Formula & Space group & Case & Theory & Calculated bandgap energy [eV] & lab value \\
\hline
LaHfPd2Ga2 & P-3m1 & - & PBEsol+DMFT & 0.00 & - \\
BiMoN3 & Cmcm & - & WC & 0.00 & - \\
BaNi$_2$P$_2$ & #139 & pressure: 3 GPa & DFT (PBEsol) & 0.00 & BaNi2P2 (I4/mmm) at ambient pressure: band gap = 0 eV (a metal, no gap) \\
Hg$_2$Zn$_3$SSe$_4$ & #160 & - & HSE06 hybrid DFT & 0.82 & - \\
GaAl$_4$N$_2$Sb$_3$ & #119 & - & r2SCAN meta-GGA & 0.00 & - \\
delafossite PdCoO$_2$ & #166 & +1.5% axial strain along [1-100] at fixed cross-section & HSE06 hybrid DFT & 0.00 & unstrained PdCoO2 (delafossite, R-3m): band gap = 0 eV (metallic, no gap) \\
La2TeSeH2 & P-6m2 & - & HSE06 hybrid DFT & 2.50 & - \\
CsGaGeBrCl5 & P1 & - & HSE06 hybrid DFT & 3.85 & - \\
FeRhCoSi & #216 & - & PBEsol+DMFT & 0.00 & - \\
Mo$_4$RhPt$_3$ & #38 & - & HSE06 hybrid DFT & 0.00 & - \\
beta-WB & - & uniaxial strain ε = +1.2% along [010] & HSE06 hybrid DFT & 0.00 & unstrained WB (Cmcm): band gap = 0 eV (a metal, no gap) \\
Cs$_2$SCl$_4$IBr & #107 & - & TM & 1.42 & - \\
cubic Mg$_2$Si & - & (001) in-plane biaxial strain of -1% & AK13 & 1.13 & unstrained Mg2Si (cubic, Fm-3m): band gap = 0.77 eV \\
Hf$_2$Ti$_2$C & #164 & - & DFT (PBEsol) & 0.00 & - \\
W5TiN6 & P3m1 & - & HSE06 hybrid DFT & 0.00 & - \\
C$_2$BrNO & #2 & - & DD-PBE0 & 6.93 & - \\
KScO2 & P63/mmc & - & HSE06 hybrid DFT & 5.42 & - \\
YSc$_2$Al$_3$N$_6$ & #156 & - & revPBE0 & 1.79 & - \\
scheelite-type YVO$_4$ & - & - & HSE06 hybrid DFT & 4.34 & YVO4 (I41/amd): band gap = 3.8 eV \\
LiGaS2 & I-42d & - & EV93 & 3.71 & LiGaS2 (Pna21): band gap = 4.15 eV \\
ZrNbZn$_6$ & #123 & - & HSE06 hybrid DFT & 0.00 & - \\
RuRh$_3$Al$_4$ & #47 & - & OFR2 & 0.00 & - \\
ordered InP$_{0.75}$Sb$_{0.25}$ & #215 & - & r2SCAN meta-GGA & 0.34 & - \\
Na2TeBr4I2 & C2/m & - & HSE06 hybrid DFT & 2.55 & - \\
TiTeH$_2$ & #166 & - & optB88-vdW & 0.00 & - \\
Ta$_3$AuZn$_2$ & #123 & - & HSE06 hybrid DFT & 0.00 & - \\
Hf2ZrSnSe8 & P3m1 & - & HSE06+D3(BJ) & 0.71 & - \\
BaMgSi$_3$ & #119 & - & HISS & 0.00 & - \\
HgInAlTe$_4$ & #82 & - & HSE06 hybrid DFT & 1.51 & - \\
In$_3$GaP$_3$As & #8 & ε$_{biax}$ = +2.4% in the (001) plane, all other strains zero & evGW@r2SCAN & 0.83 & - \\
Nb$_2$Ni & #140 & ε$_{biax}$ = +2.4% in the (100) plane, all other strains zero & HSE06 hybrid DFT & 0.00 & - \\
HfRu$_2$Ge & #123 & using the TiRu$_2$Ge cell parameters & HSE06 hybrid DFT & 0.00 & - \\